- Ga2ScAlO6 [C2/m]: r2SCAN volume per atom 10.1 Å³/atom
- wurtzite cadmium telluride [No. 186]: LDA volume per atom 32.6 Å³/atom; vs experiment: CdTe (F-43m): volume 34.01 Å³/atom (diffraction)
- NbV2Ge6 [No. 21]: SevenNet-0 (machine-learned potential) volume per atom 15.6 Å³/atom
- LaY2In3Se6 [C2/m], C2/m order with 56% unlike pairs: HSE06 volume per atom 29.8 Å³/atom
- Sn3S2Se2Te2 [P3m1], P3m1 order with 33% unlike pairs: r2SCAN+D3(BJ) volume per atom 27.2 Å³/atom
- Al3B3Sb4As2 [No. 156]: PET-OMAD-S (machine-learned potential) volume per atom 21.4 Å³/atom
- BaSrBi4O12 [No. 12], biaxial ε∥ = -1.6%, (001) plane: PET-OMat-S (machine-learned potential) volume per atom 17.3 Å³/atom
- Hf3SiO [No. 63]: SevenNet-0 (machine-learned potential) volume per atom 16.0 Å³/atom
- wurtzite-stannite Cu2HgGeS4, at 12 GPa: HSE06 volume per atom 17.8 Å³/atom; vs experiment: Cu2HgGeS4 (I-42m) at ambient pressure: volume 19.84 Å³/atom (diffraction)
- RuNi6Cu [P4/mmm]: PBEsol volume per atom 10.8 Å³/atom
- Fe7Pt2Co5 [No. 123], at 3 GPa: PBEsol volume per atom 11.5 Å³/atom
- Ga4Si3GeO14 [No. 166]: PBEsol volume per atom 9.0 Å³/atom
- Pb7SnSe8 [Fm-3m]: SOGGA volume per atom 27.7 Å³/atom
- Ti5Fe4Ir [No. 123]: SevenNet-0 (machine-learned potential) volume per atom 13.4 Å³/atom
- AgGaTe2 [P3m1]: r2SCAN volume per atom 27.3 Å³/atom; vs experiment: AgGaTe2 (I-42d): volume 29.51 Å³/atom (diffraction)
- H4CuO2Cl2 [No. 53]: rev-vdW-DF2 volume per atom 12.2 Å³/atom; vs experiment: volume 12.57 Å³/atom (diffraction)
- Co2AgAl4 [No. 166], spin polarisation off: PBEsol volume per atom 13.7 Å³/atom
- Ge3Sn4C3 [R3m], at 2.5 GPa: CHGNet 0.3.0 (machine-learned potential) volume per atom 19.1 Å³/atom
- Heusler MnCo2Sb [No. 225]: OFR2 volume per atom 13.1 Å³/atom
- YRu2Cd3 [No. 191], at 15 GPa: r2SCAN volume per atom 17.9 Å³/atom
- C18H16Cl2N4Pd [No. 2], at 1.5 GPa: rVV10 volume per atom 9.5 Å³/atom; vs experiment: C18H16Cl2N4Pd (P-1) at ambient pressure: volume 10.83 Å³/atom (293 K, diffraction)
- Ti6TlInN2 [P4/mmm]: PET-OMAD-S (machine-learned potential) volume per atom 14.3 Å³/atom
- Nb3CAs [No. 63]: PET-OMAD-S (machine-learned potential) volume per atom 14.5 Å³/atom
- Rb3RhH6 [No. 225], at 1.5 GPa: r2SCAN volume per atom 15.6 Å³/atom
- ordered GaTe0.375Se0.625 [No. 156], biaxial ε∥ = +1.5%, (0001) plane: rev-vdW-DF2 volume per atom 27.7 Å³/atom
- delta-AuSn: AM05 volume per atom 22.8 Å³/atom; vs experiment: volume 22.35 Å³/atom (diffraction)
- W2Ir3Zn [No. 123]: r2SCAN volume per atom 14.6 Å³/atom
- Nb5Ge [No. 189]: PBEsol volume per atom 17.3 Å³/atom
- ScInO3 [P2/m]: PBEsol volume per atom 19.8 Å³/atom
- Ge2Si [No. 139], initialized in the I4/mmm phase: SCAN volume per atom 19.3 Å³/atom
- Ni2CuIn5 [No. 44], at 4 GPa: r2SCAN volume per atom 18.6 Å³/atom
- Ta2Al2O2BrCl7 [No. 1]: r2SCAN+rVV10 volume per atom 22.3 Å³/atom